DFT results

Compound	Symmetry	System	Functional	Remark	Result	experiment
rhombohedral ScAlNAs	R3m	using the GaAlNAs cell parameters	PET-OMat-S (machine-learned potential)	-	frequency of the lowest Γ-point optical mode (negative values denote imaginary frequencies) -33.02 cm⁻¹	-
rhombohedral In$_{3}$Ga$_{5}$P$_{2}$As$_{6}$	R3m	+0.8% (0001) biaxial strain	CAM-B3LYP	-	calculated energy band gap 2.88 eV	-
trigonal Mn$_{2}$Fe$_{7}$	P$\bar{3}$1m	-	PET-OMat-S (machine-learned potential)	not the ground state; without LO-TO splitting	highest-frequency Γ mode without LO–TO splitting 241 cm⁻¹	-
rhombohedral MgRh$_{5}$	R32	under 12 GPa	HSE06	-	frequency of the lowest Γ-point optical mode (negative values denote imaginary frequencies) 85.47 cm⁻¹	-
orthorhombic Ta$_{3}$InC	Cmcm	-	HSE06	-	average volume per atom 16.0 Å^3/atom	-
YAgF4	P4/mmm	on the lattice of LaAgF4	HSE06	-	strong-absorption edge at α = 10 × 10⁴ cm⁻¹ 7.310 eV; reflectance R at λ = 589 nm 3.777 %; refractive index n (λ = 589 nm) 1.482; absorption index k at 589 nm 0.000; refractive index n (λ = 193 nm) 1.648; absorption index k at 193 nm 0.024	-
monoclinic K$_{2}$GaScO$_{4}$	P2/m	-	HISS+SOC	-	Debye temperature from elastic constants 571.5 K	-
monoclinic Ti$_{2}$CdCl$_{4}$	C2/m	under 2 GPa	rVV10	-	frequency of the lowest Γ-point optical mode (negative values denote imaginary frequencies) 21.29 cm⁻¹	-
cubic PdLiIn$_{2}$	Fm$\bar{3}$m	-	MACE-MPA-0 (machine-learned potential)	without LO-TO splitting	highest-frequency Γ mode without LO–TO splitting 287 cm⁻¹	-
trigonal Al$_{2}$PSb	P3m1	+1% (0001) biaxial strain	SCAN0	-	calculated minimum vertical band gap 1.778 eV; strain-induced change in total energy 2.418 meV per atom; mean in-plane normal stress in the tension-positive convention 1.598 GPa	-
lucabindiite (KAs$_{4}$O$_{6}$Cl)	-	-	r²SCAN	-	cell parameter a 5.257 Å; c-axis length 8.925 Å; density 3.655 g cm⁻³; mean nearest-neighbour distance 2.060 Å	a = 5.252, c = 8.88 Å (diffraction)
tetragonal Ni$_{3}$Sn	I4/mmm	-3% (110) biaxial strain	HSE06	-	calculated energy band gap 0.00 eV	unstrained Ni3Sn (P63/mmc): band gap 0 eV (a metal, no gap)
orthorhombic GaAl$_{2}$BSb$_{4}$	Pmm2	-	r2SCAN+rVV10	-	average volume per atom 26.1 Å^3/atom	-
hexagonal Pd$_{3}$B	P6$_{3}$22	-	vdW-DF-cx	-	average volume per atom 13.1 Å^3/atom	Pd3B (Pnma): volume 12.49 Å³/atom (diffraction)
triclinic Zn$_{3}$CdIn$_{2}$P$_{2}$N$_{8}$	P1	-	PET-MAD-S 1.6 (machine-learned potential)	-	E$_{f}$ -0.41 eV atom⁻¹	-
monoclinic Sn$_{3}$S$_{4}$Se$_{2}$	C2/m	-3% [010] uniaxial strain	LDA	-	strain-induced change in total energy 7.870 meV per atom; stress along the uniaxial loading direction (positive for tension) -3.797 GPa	-